Computed values

ReIr (space group P-6m2) was studied in r²SCAN, where its calculated band gap equals 0.00 eV.

Within DD-r2SCANH, monoclinic beryllium diphosphide (BeP2) (space group P21/c) is found to have a calculated band gap of 1.81 eV.

Na4ReO5 (space group P-1) was studied in HSE06, where its calculated band gap equals 1.57 eV.

Within HSE06, tetragonal MgGa2GeN4 (space group I-42m) is found to have a calculated band gap of 3.43 eV.

Sc3MoO6 (space group R-3) was studied in r2SCAN+U, where its calculated band gap equals 3.04 eV.

Mg4CdS5 (space group Cmc21) was studied in HSE06, where its calculated band gap equals 3.94 eV.

MnB (space group Cmcm) was studied in r²SCAN, where its calculated band gap equals 0.00 eV. As measured, MnB (Pnma) has a band gap of 0 eV (a metal, no gap).

Within HSE06, orthorhombic bismuth orthoniobate (BiNbO4) (space group Pnna) is found to have a calculated band gap of 4.43 eV. In the lab, it shows an optical gap of 3.08 eV (at an unstated temperature, by diffuse reflectance, on a polycrystal).

Within HSE06, rhombohedral zinc hafnium oxide ZnHfO3 (space group R-3c) is found to have a calculated band gap of 5.25 eV.

Within r²SCAN, tetragonal Fe-Co compound Fe3Co4 (space group P4/mmm) is found to have a calculated band gap of 0.00 eV.

tetragonal iron aluminum silicide Fe3Al2Si3 (space group P-4n2) was studied in HSE06, where its calculated band gap equals 0.80 eV. Experiment gives Fe3Al2Si3 (P-1) a band gap of 0.18 eV (polycrystal, Arrhenius plot of resistivity).

Within DD-r2SCANH with spin-orbit coupling, rhombohedral cobalt rhodium oxide Co3RhO6 (space group R3) is found to have a calculated band gap of 1.89 eV.